Calculated properties

At the r²SCAN+rVV10 level, cesium sodium thallium chloride (CsNa$_2$Tl$_3$Cl$_6$) [C2/m] shows an electron effective mass m* of 2.00 mₑ.
At the r²SCAN+rVV10 level, barium praseodymium indium selenide (Ba$_2$PrInSe$_5$) [Cmc2$_1$] shows an average volume per atom of 31 A^3/atom.
At the r²SCAN+rVV10 level, radium calcium chloride (RaCaCl$_4$) [P2/c] shows a main component V$_{zz}$ of the EFG tensor at Ra of -5.94 ×10²¹ V/m², an electric field gradient asymmetry η at the radium nucleus of 0.47, a main component V$_{zz}$ of the EFG tensor at Ca of 1.22 ×10²¹ V/m², an electric field gradient asymmetry η at the calcium nucleus of 0.95, an unsigned quadrupole coupling constant (QCC) of Ca of 1.21 MHz and a position of the highest-frequency peak in the calcium NQR spectrum of 0.233 MHz.
According to r2SCAN, potassium barium rhenium nitride (KBa$_2$ReN$_4$) [P2$_1$] has a formation enthalpy of -0.9 eV per atom.
At the r²SCAN+rVV10 level, Ba2Au3ZnSb4 [P-4m2] shows an ε$_2$ at 0.5 eV excluding the intraband (Drude) term of 36, an ε$_2$ at 0.75 eV excluding the intraband (Drude) term of 17, an ε$_2$ at 1 eV excluding the intraband (Drude) term of 13, an ε$_2$ at 1.25 eV excluding the intraband (Drude) term of 12, an ε$_2$ at 1.5 eV excluding the intraband (Drude) term of 14 and an ε$_2$ at 2 eV excluding the intraband (Drude) term of 15.
At the r2SCAN level, Sr$_9$H$_{14}$O$_2$ [P$\bar{3}$] shows a main component V$_{zz}$ of the EFG tensor at O of 0.23 ×10²¹ V/m², an electric field gradient asymmetry η at the oxygen nucleus of 0.00, an unsigned quadrupole coupling constant (QCC) of O of 0.143 MHz and a position of the highest-frequency peak in the oxygen NQR spectrum of 0.043 MHz.
At the r²SCAN shifted to the HSE06 gap level, lanthanum chromium nitride (La$_2$CrN$_4$) [Pnma] shows a long-wavelength index of refraction of 2.83, an electronic part of the relative permittivity (ε$_{el}$) of 8.03, a refractive index n (λ = 589 nm) of 3.10, a static electronic birefringence of 0.170, a birefringence at 589 nm of 0.230 and a direct absorption edge (α = 1 μm⁻¹) of 2.61 eV.
According to r2SCAN, Ba5SrAg6 [Cmmm] has a C$_{11}$ of 44.3 GPa, a C$_{12}$ of 16.8 GPa, a C$_{13}$ of 18.6 GPa, a C$_{22}$ of 43.3 GPa, a C$_{23}$ of 18.4 GPa and a C$_{33}$ of 41.5 GPa.
At the r2SCAN level, MgCuH3 [Ama2] shows an average volume per atom of 10 A^3/atom.
At the r²SCAN+rVV10 level, CsYbGaTe3 [Cmcm] shows a closest Ga–Te contact distance of 2.62 Å, a closest Yb–Te contact distance of 3.09 Å and a closest Cs–Te contact distance of 3.85 Å.
According to r2SCAN, iron nickel antimonide (FeNiSb$_6$) [C2/m] has a net spin moment of 0.0 μ_B/atom.
At the r²SCAN+rVV10 level, C$_8$H$_{10}$Cu$_2$F$_4$N$_4$O$_2$ [P2$_1$/c] shows an average volume per atom of 9 A^3/atom. Measurements on C8H10Cu2F4N4O2 (P21/c) find a volume of 9.54 Å³/atom (293 K, diffraction).
At the r2SCAN level, Ba3Al2Si2 [Immm] shows a closest Al–Si contact distance of 2.55 Å and a closest Ba–Al contact distance of 3.51 Å.
At the r2SCAN level, LuCd$_2$ intermetallic [P6/mmm] shows a bare intraband plasma frequency ħω_p of 6.08 eV, a minimum unscreened ħω_p over polarizations of 5.41 eV, a first (lowest) plasmon energy of 5.21 eV, a negative of the ratio of the real to the imaginary part of the permittivity at 633 nm of 0.68, a solar absorptance of an opaque sample of 37 % and a daylight transmittance of a 10 nm film of 42 %.
According to r²SCAN+rVV10, C$_{11}$H$_{12}$F$_3$NO$_2$ [P2$_1$] has an electron occupation of the 2p subshell per carbon atom of 2.7, a normalized first moment of the occupied C 2p projected density of states about the VBM of -4.60 eV, an electron occupation of the 1s subshell per hydrogen atom of 0.7, a normalized first moment of the occupied H 1s projected density of states about the VBM of -5.28 eV, an electron occupation of the 2p subshell per oxygen atom of 4.5 and a normalized first moment of the occupied O 2p projected density of states about the VBM of -2.83 eV.
According to HSE06, ordered PbHf$_{0.5}$Ti$_{0.5}$O$_3$ [I4mm] has a computed E$_g$^dir of 3.87 eV, a computed electronic band gap E$_g$ with SOC included of 3.13 eV and a computed min. direct gap (incl. SOC) of 3.57 eV.
At the r2SCAN level, strontium manganese scandium oxide (Sr$_3$Mn$_2$ScO$_9$) [P$\bar{3}$m1] shows an avg. spin mag. moment per Mn (own + induced) of 3.47 μB.
According to r²SCAN+rVV10, RbInP$_2$Se$_7$ [C2] has an electron effective mass m* of 0.94 mₑ.
According to r2SCAN, Ti2Ni9Ge [P4/mmm] has a ρλ along the worst axis of 91.8 ×10⁻¹⁶ Ω m².
At the r2SCAN level, ScZrAl$_4$ intermetallic [F$\bar{4}$3m] shows a real permittivity ε′ at 633 nm of 3.6 and an ε$_2$ at 633 nm of 37.
At the r²SCAN+U level, delafossite silver cobalt oxide [R$\bar{3}$m] shows a ⟨V$_{Bader}$⟩(Ag) of 16.5 Å^3, a ⟨V$_{Bader}$⟩(Co) of 7.2 Å^3 and a ⟨V$_{Bader}$⟩(O) of 9.9 Å^3.
According to r²SCAN+rVV10, calcium bismuth antimonide (Ca$_2$BiSb$_2$) [P4/mbm] has a real permittivity ε′ at 633 nm of -4.2 and an ε$_2$ at 633 nm of 19.
At the r2SCAN level, LaSbO [C2/m] shows a DOS at the Fermi level (SOC included) of 0.018 per eV per atom.
According to r2SCAN, Mg$_2$Ni$_3$Rh intermetallic [R$\bar{3}$m] has a site-projected magnetic moment of Ni of 0.13 μB and a site-projected magnetic moment of Rh of 0.05 μB.
At the r2SCAN level, bismuth copper sulfide (BiCuS$_2$) [Pm] shows a band-gap shift per unit pressure of -28.3 meV/GPa, a computed hydrostatic deformation potential of the gap (dE_g/dlnV) of 1.19 eV, a computed logarithmic volume derivative of the minimum direct bandgap of -5.54 eV and an inverse volume compressibility of 42.0 GPa.
According to r2SCAN, ordered KSr$_{0.5}$Ca$_{0.5}$F$_3$ [P2$_1$/c] has an average volume per atom of 18 A^3/atom.
At the r²SCAN+rVV10 level, praseodymium bismuthide [P4/mmm] shows a ρλ along the worst axis of 50.0 ×10⁻¹⁶ Ω m².
According to r2SCAN, Sr$_6$ZnIn$_5$ intermetallic [Cmmm] has an electron occupation of the 3d subshell per zinc atom of 10, a mean energy of the filled zinc 3d states measured from the Fermi level of -7.20 eV, an electron occupation of the 5s subshell per indium atom of 1.6, a mean energy of the filled indium 5s states measured from the Fermi level of -5.15 eV, an electron occupation of the 5p subshell per indium atom of 2.8 and a mean energy of the filled indium 5p states measured from the Fermi level of -1.18 eV.
At the r2SCAN level, La$_2$Ni$_5$Al$_5$ intermetallic [Pm] shows an electron occupation of the 3p subshell per aluminum atom of 2.3 and a mean energy of the filled aluminum 3p states measured from the Fermi level of -3.25 eV.
At the r2SCAN level, CaAu11Ga [C2/m] shows a Drude plasma frequency of 5.22 eV, a root-mean-square Fermi velocity of 8.69 ×10⁵ m/s, a ρλ of 16.4 ×10⁻¹⁶ Ω m², a minimum plasma frequency of 4.59 eV, a ħω_p (max) of 5.74 eV and a ρ$_{0λ}$ along the best axis of 13.7 ×10⁻¹⁶ Ω m².
At the r2SCAN level, GeSi$_2$As$_4$ [I$\bar{4}$2m] shows an average partial charge on germanium by Bader partitioning of 0.43 e, an average partial charge on silicon by Bader partitioning of 0.99 e and an average partial charge on arsenic by Bader partitioning of -0.60 e.
According to r²SCAN+U+rVV10, NaMnI4 [C2/m] has a Mn-site μ$_{spin}$ magnitude (incl. SOC) of 4.39 μB and a net spin magnetisation including spin-orbit coupling of 4.15 μB per formula unit.